Computed values

ordered W0.5Mo0.5Te2 (P-6m2, #187), at p = 2 GPa / HSE06 hybrid DFT / theoretical minimum direct band gap 1.430 eV
SiC (P63/mmc) / non-SCC DFTB (tight binding) / cell volume per atom 11.5 A^3/atom; vs experiment: SiC (R3m): volume 10.36 Å³/atom (diffraction)
Ag2In2SeTe3 (C2, #5), (001) in-plane biaxial strain of -1.2% / DFT (PBEsol) / unit-cell edge length a 13.79 angstrom / length of lattice vector b 6.264 angstrom / c-axis length 6.402 angstrom / ρ 6.072 g/cc / mean NN distance 2.657 angstrom / smallest first-neighbour distance of tellurium 2.723 angstrom
wurtzite MgO (P6_3mc, #186), (10-10) in-plane biaxial strain of -2% / PET-OMAD-S (machine-learned potential) / min. optical phonon freq. at Γ (imag. as negative) 186.4 1/cm